alpha-Si3N4, -1.5% biaxial strain parallel to (0001) by PBE -> out-of-plane strain ε_⊥ for the (0001) orientation 0.865 %
In3AlGa2Se6, isolated sheet by PW91 -> calculated min. direct gap 1.799 eV
NbZrSi2O8 (I-4) by MACE-MPA-0 (machine-learned potential) -> ΔH_f -2.93 eV per atom
Sc6NiTe2 (P-62m, #189) by LAK -> electronic DOS in a window of about ±0.2 eV centered on the Fermi energy 1.031 states/eV per atom
HfPtCl6 (P312), at 3 GPa by PBE+D3(BJ) -> electronic DOS in a window of about ±0.2 eV centered on the Fermi energy 0.821 states/eV per atom
cubic BaTiO3 (Pm-3m, #221), -2.4% biaxial strain parallel to (001) by rigid-ion Morse (force field) -> volume per atom 12.6 Å3/atom [experimental value: unstrained BaTiO3 (Pm-3m): volume = 12.87 Å³/atom (diffraction)]
Au2NiAg (F-43m, #216) by r2SCAN -> ΔH_f 0.15 eV per atom
wurtzite ZnO (P63mc, #186), ε_[1-100] = +1%, uniaxial by LDA -> reciprocal of the direction-averaged inverse hole effective mass 0.449 m0, energy difference ΔE with respect to the unstrained lattice 0.370 meV/atom, uniaxial stress (tension positive) 1.228 GPa [experimental value: unstrained ZnO (wurtzite, P63mc): hole mass = 0.59 m_e]